scalar-relativistic r²SCAN predicts that an isolated system of one neutral lithium atom and one neutral beryllium atom (positive sign corresponds to δ+ on Be, lowest electronic state obtained) has a dipole moment μ at an interatomic distance of 0.25 Å of -0.19 D, a dipole moment μ at an interatomic distance of 0.3 Å of -0.35 D, a dipole moment μ at an interatomic distance of 0.35 Å of -0.50 D, a dipole moment μ at an interatomic distance of 0.4 Å of -0.63 D, a dipole moment μ at an interatomic distance of 0.45 Å of -0.77 D and a dipole moment μ at an interatomic distance of 0.5 Å of -0.90 D. vdW-DF2 predicts that Mo(CO)6 adsorbed on bare cubic TaN(100), distorted (coverage 0.65 per nm², intact) (remark: the thin slab distorts; the surface is metastable, as it has a lower form) has a shortest bond length between an C atom of the adsorbate and an Ta atom of the surface of 2.06 Å. transition-state theory on rev-vdW-DF2//r²SCAN+rVV10 predicts that (cyclopentadienyl)tris(dimethylamido)hafnium adsorbed on a full inhibitor layer of trichloro(propyl)silane (bound by Si(nPr)Cl3 → SiC3H7Cl* + 2 Cl*; 1.3 per nm²) on clean (0001) facet of Ru (A = 1.57 nm² per cell) (remark: not checked against measurements; with estimated vibrations) has an activation energy of non-dissociative desorption at 250 °C (Arrhenius) of 2.41 eV, a base-10 logarithm of the rate constant for desorption of the intact molecule in s⁻¹ at 150 °C of -4.8, a base-10 logarithm of the rate constant for desorption of the intact molecule in s⁻¹ at 250 °C of 0.7 and a base-10 logarithm of the rate constant for desorption of the intact molecule in s⁻¹ at 350 °C of 4.4. rev-vdW-DF2//r²SCAN+rVV10 gives GeCl4 on clean Ge(100)-p(2×2) with buckled dimers (0.78 intact molecules per nm²) (remark: the same calculation in r2SCAN+rVV10 missed its lab check; at best metastable, as a reacted form is lower in r2SCAN+rVV10) an adsorption energy E_ads (negative = exothermic) of -0.43 eV. RPBE//rev-vdW-DF2 gives Ti3Si (P42/n) (remark: not checked against measurements) a Gf at 200 °C (harmonic phonon calculation) of -0.485 eV atom⁻¹, a Gf at 300 °C (harmonic phonon calculation) of -0.483 eV atom⁻¹ and a Gf at 400 °C (harmonic phonon calculation) of -0.482 eV atom⁻¹. RPBE gives Rh-vacancy-assisted migration of Rh-site Cu in fcc rhodium metal (path: the lowest for long-range travel) a migration barrier Em of 1.53 eV. PBEsol on HSE06 geometries predicts that the O–vacancy pair (O_C–Vac_C) in carbon (#227) (charge -2, spin 1, about Cs symmetry, nucleus: C with 3 C at 1.49 to 1.50 Å, with the most spin) has an A_iso(¹³C) of 103 MHz, an anisotropic ¹³C HFC A_aniso (A∥ = A_iso + 2A_aniso) of 24.7 MHz and a spin density integrated over the atom's Voronoi cell of 0.461 electrons. r2SCAN meta-GGA gives an isolated 3.03 nm thick (111) slab of AlIr (#221) (conduction along [10-1] at 300 K, decomposed by atomic-sphere projection, 35 layers of atoms, each face ending in aluminum) a surface-state fraction GSS/G of the ballistic conductance (states over 75% localised within 5 Å of the surface) of 5 %. scalar-relativistic ωB97M-V predicts that an isolated pair of neutral Ir atoms (lowest electronic state found, classical scattering by the repulsive part of the potential, by centre-of-mass energy) (remark: not checked against measurements) has a diffusion cross-section Q⁽¹⁾ at E = 100 eV of 5.24 Å², a diffusion cross-section Q⁽¹⁾ at E = 300 eV of 3.64 Å², a diffusion cross-section Q⁽¹⁾ at E = 1000 eV of 2.23 Å² and a diffusion cross-section Q⁽¹⁾ at E = 3000 eV of 1.32 Å². HSE06 hybrid DFT gives W-site Ta in free-standing 2H-WTe2 single layer (remark: such sites, shapes and spins missed their lab check) a total spin magnetization for charge state +1 of 0.0 Bohr magnetons, a Ta–Te bond length to the nearest neighbor (q = +1) of 2.73 Å, a Bader charge on Ta (q = +1) of 1.31 e, a total spin magnetization for charge state 0 of 1 Bohr magnetons, a Ta–Te bond length to the nearest neighbor (q = 0) of 2.74 Å and a Bader charge on Ta (q = 0) of 1.31 e. transition-state theory on optB88-vdW//r²SCAN+rVV10 (no better than guessing on published processes) gives the initial uptake of Hf(NO3)4 after the inhibitor aniline (100 Pa; a layer with a one-molecule gap in each cell wherever it stays) on bare Cu(111) vs. a-SiO2 (4.1 OH/nm²) (at 10 Pa precursor) (remark: r2SCAN+rVV10 missed its lab check on sticking probabilities; first steps on ideal surfaces, not a film's selectivity; one patch of a glass that a learned potential made; the slab has a lower form; this approach missed its lab check on selectivity; uptake on Cu(111) is rough) a log10 of the uptake selectivity for Cu(111) over SiO2 (ratio of rates) at 250 °C of 2.4 and a log10 of the uptake selectivity for Cu(111) over SiO2 (ratio of rates) at 350 °C of 3.0. ωB97M-V/C-PCM//B3LYP-D4 gives the aqueous cleavage of the Ge-O bond of GeH2(GeH3)-OH (a cluster model of germanium) by H2O2 (keeping its O-O bond) (associative pathway, 3 additional explicit waters, etchant concentration 1 mol/L) (remark: this method missed its lab check; the change with temperature is unreliable) a base-10 logarithm of the per-bond Eyring rate in s⁻¹ at 80 °C and an etchant concentration of 1 mol L⁻¹ of -4.2. HSE06 hybrid DFT gives a vacancy of O next to a vacancy of O in rutile GeO2 (P42/mnm) (in its lowest form at each charge) (remark: the supercell may bias an open shell's anisotropy; not checked against measurements) a minimum principal component of the elastic dipole tensor, charge state +1, Fermi level at the valence band maximum (positive for expansion) of -4.5 eV, an intermediate principal double-force moment of the defect (elastic dipole, positive = expansive), charge +1, Fermi level at the top of the valence band of 11.1 eV and a maximum principal elastic dipole, charge +1, EF − E_VBM = 0 (positive for expansion) of 13.7 eV. PBEsol on r²SCAN+rVV10 geometries predicts that a Pbcn HfO2 (111) slab in vacuum (5 cation layers) (hkl in the 4.9 × 5.7 × 5.2 Å cell setting, 2 H2O/48 Å² adsorbed on each face) (remark: not checked against measurements; sensitive to the arrangement of H) has a magnitude of the vacuum-level offset between the two faces of 0.00 eV. PBEsol ΔSCF on r²SCAN+rVV10 geometries predicts that a B atom (in BCl3HHfO2; bonded to 2 O, and to O of the surface) of the adsorbed product of the step B-O-H* + HfCl4 → B-O-HfCl3* + HCl (earlier: BCl3 binds at O-H and loses Cl as HCl, then H2O replaces the grafted group's Cl with OH, releasing HCl (twice)) on low-cristobalite SiO2 (101) facet terminated by single silanols at 4.9/nm² (surface concentration Γ = 0.61 nm⁻²) (remark: not checked against measurements; the product may have lower forms) has a B 1s binding energy shift relative to B bonded to 3 Cl in gas-phase BCl3 of -1.22 eV. PBE0-D3(BJ)/SMD//B3LYP-D4 gives the aqueous reaction of HF with Si(NH2)2F–NHSiH3 (a molecular model of silicon nitride) to cleave the Si–N linkage (no further explicit waters, etchant at 1 mol/L, associative path) (remark: this method missed its lab check; the change with temperature is unreliable; probably overstates the barrier, as another protonated group would leave first; ωB97M-V's Si-N barriers are far below those from measured etch rates) a base-10 logarithm of the per-bond Eyring rate in s⁻¹ at 80 °C and an etchant concentration of 1 mol L⁻¹ of -5.1. r²SCAN-D4/SMD//B3LYP-D4 gives the aqueous F⁻ etch step on SiN_x (cage cluster Si4(NH)6, Si-N bond broken at corner Si(OH)-NH, other corners H-passivated) (3 additional explicit water molecules, 1 M etchant, associative pathway, not the lowest path found) (remark: this method missed its lab check; ωB97M-V's Si-N barriers are far below those from measured etch rates) a ΔG‡ at 25 °C (maximum rise in G from the reactants or any prior minimum) of 42.1 kJ/mol. scalar-relativistic r²SCAN predicts that an isolated system of one neutral phosphorus atom and one neutral calcium atom (lowest-lying state found, measured from the free-atom dissociation limit) (remark: not checked against measurements) has a two-body interaction energy at 0.45 Å separation of 945.4 eV, a two-body interaction energy at 0.5 Å separation of 707.6 eV, a two-body interaction energy at 0.6 Å separation of 428.3 eV, a two-body interaction energy at 0.7 Å separation of 282.0 eV, a two-body interaction energy at 0.8 Å separation of 190.5 eV and a two-body interaction energy at 0.9 Å separation of 125.5 eV. DFT (PBEsol) gives L12 Pt3Y (#221) a unit-cell parameter a of 4.063 Å. Experiment gives it a = 4.076 Å. ωB97M-V/SMD//B3LYP-D4 gives the second intermediate in the aqueous oxidation of the Si-H bond of Si(SiH3)(OH)2-H (a cluster model of silicon) by peracetic acid (3 further explicit waters, etchant at 1 mol/L, multistep oxidation; at this point: adduct) a WBI(Si–H_leaving) of 0.86, an IAO partial charge of the central Si of 1.20 e and a leaving-hydrogen IAO charge of -0.21 e. r²SCAN-D4//ωB97X-D3(BJ) gives the gas-phase dissociative ionization e⁻ + Mo(O)Me → MoMe⁺ + O + 2 e⁻ (remark: not checked against measurements) a thermochemical reaction threshold ΔE(0 K) of 13.64 eV. r²SCAN with semicore states gives a Ga atom (bonded to 5 O at 1.85 to 2.03 Å) in low-density amorphous structure of InGaZnO4 at 4.75 grams per cubic centimetre (melt-quench model no. 5, without defects) (remark: such values missed their lab check; a learned potential made the glass) a C_Q(⁷¹Ga) of -13.4 MHz. ωB97M-V//ωB97X-D3(BJ) predicts that gaseous Ti(NEt2)2 (name: bis(diethylamido)titanium) has a cation relaxation energy (E_rearranged − E_neutral geometry) of -0.55 eV. detailed balance with unit sticking on rev-vdW-DF2 predicts that SiCl3CH3 on the Si-terminated IrSi(011) surface (axes b < a < c) (remark: this method missed its lab check on binding energies) has a log10 k_des(200 °C) in s⁻¹ of 11.5, a log10 k_des(300 °C) in s⁻¹ of 12.2 and a log10 k_des(400 °C) in s⁻¹ of 12.7.